DFT results

Task: estimate the DFT-r2SCAN result for tetragonal MoCrRh6 (P4/mmm).
Answer: states at the Fermi level 0.84 per eV per atom

Task: estimate the DFT-r2SCAN result for Sc4SbSe2 (Cmcm).
Answer: wavelength (dip in reflectance) 440 nm and reflectance (dip in reflectance) 28 %

Task: estimate the r²SCAN+rVV10 result for tetragonal Cs3Tl2Br7 (I4/mmm).
Answer: colour CIELAB (L*) 41, colour CIELAB (a*) -6, colour CIELAB (b*) 7 and colour CIELAB (C*) 9

Q: What does DFT-r2SCAN give for orthorhombic ruthenium monosilicide (Pnma) (remark: metallic, and in good metals electrons carry most of the heat)?
A: The electronic thermal conductivity by Wiedemann Franz at 300 K is 20 W/(m K), the bulk over shear modulus is 2.07, the longitudinal sound speed is 7.00 km/s, the transverse sound speed is 3.79 km/s, the mean sound speed is 4.23 km/s, the Debye temperature is 530 K and the minimum lattice thermal conductivity is 1.4 W/(m K).

Task: estimate the DFT-r2SCAN result for orthorhombic PbBi2TeO8 (Cmmm).
Answer: electrons per atom (filled shells, Pb 6s) 1.0, band centre from the valence band top (filled shells, Pb 6s) -8.22 eV, electrons per atom (filled shells, Pb 6p) 0.9, band centre from the valence band top (filled shells, Pb 6p) -4.58 eV, electrons per atom (filled shells, Bi 6s) 1.8 and band centre from the valence band top (filled shells, Bi 6s) -8.60 eV

Task: estimate the DFT-r2SCAN result for Nb6MoCr (I4/mmm).
Answer: nearest neighbours (Nb–Cr) 2.77 Å, nearest neighbours (Nb–Mo) 2.77 Å and nearest neighbours (Nb–Nb) 2.83 Å

Q: What does r²SCAN+U+rVV10 give for Na3Li3CoBr8 (R-3m)?
A: The Curie Weiss temperature is -8.8 K.

Task: estimate the r²SCAN+rVV10 result for monoclinic tantalum triselenide (P21/m) (remark: metallic, and in good metals electrons carry most of the heat).
Answer: bulk over shear modulus 1.78, longitudinal sound speed 3.27 km/s, transverse sound speed 1.85 km/s, mean sound speed 2.06 km/s, Debye temperature 220 K and minimum lattice thermal conductivity 0.50 W/(m K)

Q: What does DFT-r2SCAN give for orthorhombic La4Rh3Pd (Pmm2)?
A: The electrons per atom (filled shells, La 5d) is 2.1, the band centre from the Fermi level (filled shells, La 5d) is -2.23 eV, the electrons per atom (filled shells, La 4f) is 0.2, the band centre from the Fermi level (filled shells, La 4f) is -1.92 eV, the electrons per atom (filled shells, Rh 4d) is 8.4 and the band centre from the Fermi level (filled shells, Rh 4d) is -2.20 eV.

Task: estimate the r²SCAN+rVV10 result for triclinic C18H34MnN4O14 (P-1).
Answer: distance to the next valence band of its spin 0.27 eV and distance to the valence top of the other spin 1.63 eV

Task: estimate the DFT-r2SCAN result for hexagonal TmPtIn (P-62m).
Answer: electrons per atom (filled shells, In 5p) 2.3 and band centre from the Fermi level (filled shells, In 5p) -2.90 eV

Task: estimate the DFT-r2SCAN result for tetragonal Sr2Pt4Ga3As (P-4m2).
Answer: absorption of a small sphere in water (400 to 700 nm) 25 μm²/μm³ and absorption of a small sphere in water (700 to 1350 nm) 4.2 μm²/μm³

Task: estimate the r²SCAN+rVV10 result for orthorhombic Ba3Pd2Sb3 (Cmcm).
Answer: states at the Fermi level per eV per atom of its element (Ba 5d) 0.29, states at the Fermi level per eV per atom of its element (Pd 4d) 0.32, states at the Fermi level per eV per atom of its element (Sb 5s) 0.020 and states at the Fermi level per eV per atom of its element (Sb 5p) 0.53

In experiments on Se (P21/c), the volume is 28.47 Å³/atom (173 K, diffraction).
Task: estimate the r²SCAN+rVV10 result for monoclinic selenium (Cc).
Answer: volume 35 Å³ per atom

Q: What does DFT-r2SCAN give for CeMg2Ag4 (I4/mmm)?
A: The energy of formation is -0.2 eV per atom.

Task: estimate the DFT-r2SCAN result for Y2Fe2Rh3B4 (Fmmm).
Answer: mean Bader charge (Y) 1.74 e, mean Bader charge (Fe) 0.19 e, mean Bader charge (Rh) -0.82 e and mean Bader charge (B) -0.35 e

Q: What does DFT-r2SCAN give for tetragonal PtPb2 (I4/mcm)?
A: The resistivity times mean free path along worst axis is 20.2 ×10⁻¹⁶ Ω m².

Task: estimate the DFT-r2SCAN result for hexagonal ordered Mg2RhSn0.5Ge0.5 (P-6m2).
Answer: colour CIELAB (L*) 78, colour CIELAB (a*) 1, colour CIELAB (b*) 9 and colour CIELAB (C*) 9

Q: What does DFT-r2SCAN give for monoclinic NiPd2Pt (C2/m)?
A: The mean Bader charge (Ni) is 0.43 e, the mean Bader charge (Pd) is -0.05 e and the mean Bader charge (Pt) is -0.34 e.

Task: estimate the r²SCAN+U result for tetragonal Ba2FeO4 (I4/mmm).
Answer: mean Bader charge (Ba) 1.55 e, mean Bader charge (Fe) 1.92 e and mean Bader charge (O) -1.25 e

Task: estimate the DFT-r2SCAN result for tetragonal Sc5Co2PtIn2 (P4/mbm).
Answer: site moments (Co) 0.77 μB

Task: estimate the r²SCAN+U result for TlInNpCl6 (P42nm).
Answer: electrons per atom (filled shells, Tl 6s) 2.0, band centre from the valence band top (filled shells, Tl 6s) -3.71 eV, electrons per atom (filled shells, Tl 6p) 0.6, electrons per atom (filled shells, In 5s) 1.9, band centre from the valence band top (filled shells, In 5s) -1.94 eV and electrons per atom (filled shells, In 5p) 0.7

Q: What does r²SCAN+rVV10 give for orthorhombic chlorine dioxide (Pbca)?
A: The mean Bader basin volume (Cl) is 14.2 Å³ and the mean Bader basin volume (O) is 15.6 Å³.

Task: estimate the r²SCAN + spin-orbit coupling result for LaAgOSe (P4/nmm).
Answer: valence spin splitting 0.00 meV, valence spin splitting coefficient α 0.00 eV Å, conduction spin splitting 0.00 meV and conduction spin splitting coefficient α 0.00 eV Å